Simulation summary

W₂TiCN₂ (#8) | PBEsol | formation energy -0.88 eV/atom
Zn₅SeTe₄ (#82) | PBEsol | elastic constant C13 42.11 GPa | elastic constant C33 74.21 GPa | elastic constant C44 33.51 GPa | Poisson's ratio (Hill average) 0.296 | longitudinal speed of sound in a polycrystal 3.888 km/s | transverse speed of sound in a polycrystal 2.094 km/s
Ru₂HfGe (#225) | HSE06 | calculated band gap 0.55 eV
AlTi₄O₂S (#187) | HSE06 | volume 12.2 Å³/atom
ZnO (P63/m) | r2SCAN | formation energy -1.53 eV/atom [expt.: ZnO (zincite, P63mc): formation enthalpy = -348.28 kJ/mol (298 K)]
tetragonal molybdenum monoboride, -0.8% equibiaxial strain in (100) | MACE-MPA-0 (machine-learned potential) | volume 10.3 Å³/atom [expt.: unstrained MoB (I41/amd): volume = 10.23 Å³/atom (diffraction)]
Pb₂Si₃Ge₅ (#160), using the Sn₂Si₃Ge₅ cell parameters | AM05 | density of states within about 0.2 eV of the Fermi level 0.134 states/eV per atom
Ga₂BaTe₄ (#66) | r²SCAN+SOC | formation energy -0.94 eV/atom
tin(II) sulfide (SnS) (#156), +1.5% equibiaxial strain in (0001) | B3LYP | calculated band gap 1.23 eV [expt.: unstrained SnS (Pnma): band gap = 1.1 eV]
Al4SiC4 (P63mc), -0.75% biaxial strain in the (0001) plane | PET-OMAD-S (machine-learned potential) (remark: without LO-TO splitting) | highest zone-center phonon 862 cm-1
AlGaScN₃ (#44) | WC (remark: doubtful: it includes the strain energy of another functional's geometry) | formation energy -1.37 eV/atom
BiFe₄As (#74) | PBEsol+SOC | density of states within about 0.4 eV of the Fermi level 0.771 states/eV per atom | largest spin moment on one atom 2.714 μB | largest orbital moment on one atom, in size 0.091 μB
rubidium hexafluorobromate(V) (RbBrF₆) (#166) | PBEsol | calculated band gap 3.99 eV
scandium vanadate (ScVO₄) (#63) | PBEsol | transverse speed of sound in a polycrystal 3.689 km/s | elastic Debye temperature 520.4 K
CaIrRuGe2 (I-4m2), on the lattice of CaCoRuGe2 | PET-OMat-S (machine-learned potential) | lowest optical phonon at the zone centre (negative if imaginary) 119.8 cm⁻¹
SnNi₆V (#123) | LDA | density of states within about 0.2 eV of the Fermi level 0.727 states/eV per atom